Simulation summary

B-vanadium pentoxide by r2SCAN => formation energy per atom -2.43 eV atom⁻¹; vs experiment: V2O5 (Pmmn): formation enthalpy -1550 kJ/mol, or -2.295 eV/atom (298 K, Kubaschewski thermochemical tables)
Sc₂S₂.₂₅Se₀.₇₅ (space group Fddd, No. 70), random substitutional alloy by r2SCAN => formation energy per atom -2.13 eV atom⁻¹
hexagonal delafossite copper scandium oxide by r2SCAN => formation energy per atom -2.59 eV atom⁻¹
ScPtIn (space group P6̄2m, No. 189) by r2SCAN => formation energy per atom -1.03 eV atom⁻¹
Cu₂Cd₀.₉₁₇Zn₀.₀₈₃GeSe₄ (space group I4̄2m, No. 121), random substitutional alloy by r2SCAN => formation energy per atom -0.42 eV atom⁻¹
Y₅Ge₂.₂₅Ga₀.₇₅ (space group P6₃/mcm, No. 193), random substitutional alloy by r2SCAN => formation energy per atom -0.85 eV atom⁻¹
Ba₂Sn₀.₅Zr₀.₅O₄ (space group I4/mmm, No. 139), random substitutional alloy by r2SCAN => formation energy per atom -3.00 eV atom⁻¹
Cr2.5V2.5Si3 (space group I4/mcm), random alloy by r2SCAN => formation energy per atom -0.41 eV atom⁻¹
HfZr3O8 (space group I-42m) by r2SCAN => formation energy per atom -3.73 eV atom⁻¹
PaSbS₄ (space group C2/m, No. 12) by r²SCAN+rVV10 => formation energy per atom -1.11 eV atom⁻¹
Ca₀.₀₂₂Zn₀.₉₇₈Se (space group F4̄3m, No. 216), random substitutional alloy by r2SCAN => formation energy per atom -0.87 eV atom⁻¹
LaSnO (space group P4/nmm, No. 129) by r2SCAN => formation energy per atom -2.36 eV atom⁻¹
CoInCl₆ (space group C2, No. 5) by r²SCAN+U+rVV10 => formation energy per atom -1.03 eV atom⁻¹
IrAg2Zn3 (space group Cmmm) by r2SCAN => formation energy per atom -0.11 eV atom⁻¹
Fe₀.₁₂₅Ge₀.₈₇₅Se₂ (space group I4̄2d, No. 122), random substitutional alloy by r²SCAN+rVV10 => formation energy per atom -0.26 eV atom⁻¹
GdCu₂O₄ (space group C2/c, No. 15) by r2SCAN => formation energy per atom -1.86 eV atom⁻¹
ScAs₀.₇₆₇S₀.₂₃₃ (space group Fm3̄m, No. 225), random substitutional alloy by r2SCAN => formation energy per atom -1.74 eV atom⁻¹
Y₀.₅Ge₀.₅Te (space group Fm3̄m, No. 225), random substitutional alloy by r²SCAN+rVV10 (remark: The cell didn't keep the structure that is given, since its atoms moved up to 1.8 Å from their sites, so its values are those of a distorted form) => formation energy per atom -0.84 eV atom⁻¹
La₀.₇₅Sc₀.₂₅Pd₃ (space group Pm3̄m, No. 221), random substitutional alloy by r2SCAN => formation energy per atom -0.82 eV atom⁻¹
Mn0.75Fe0.25SiO3 (space group P21/c), random alloy by r²SCAN+U => formation energy per atom -2.65 eV atom⁻¹
Zn₂SiO₄ (zinc silicate) (space group I4̄2d, No. 122) by r2SCAN => formation energy per atom -2.25 eV atom⁻¹; vs experiment: Zn2SiO4 (R-3): formation enthalpy -1636.7 kJ/mol (298 K)
Hf₀.₇₅Zr₀.₂₅CuSi₂ (space group P4/nmm, No. 129), random substitutional alloy by r2SCAN => formation energy per atom -0.49 eV atom⁻¹
YBiSe₃ (space group R3m, No. 160) by r²SCAN+rVV10 => formation energy per atom -1.28 eV atom⁻¹
EuPdP (space group P6₃/mmc, No. 194) by r2SCAN => formation energy per atom -1.22 eV atom⁻¹